C4H12Cl2CoN20 (P4nc): theory against experiment

Volume
- calculated, PBEsol: 9.75 Å³/atom
- calculated, PET-OMat-S (machine-learned potential): 10.49 Å³/atom
- calculated, HSE06: 10.75 Å³/atom
- calculated, r2SCAN+rVV10: 9.57 Å³/atom
- calculated, r²SCAN: 10.04 Å³/atom
- expt.: 10.23 Å³/atom (153 K, diffraction)

Lattice constant a
- calculated, r²SCAN: 9.471 Å
- expt.: 9.739 Å (153 K, diffraction)

Lattice constant c
- calculated, r²SCAN: 8.731 Å
- expt.: 8.414 Å (153 K, diffraction)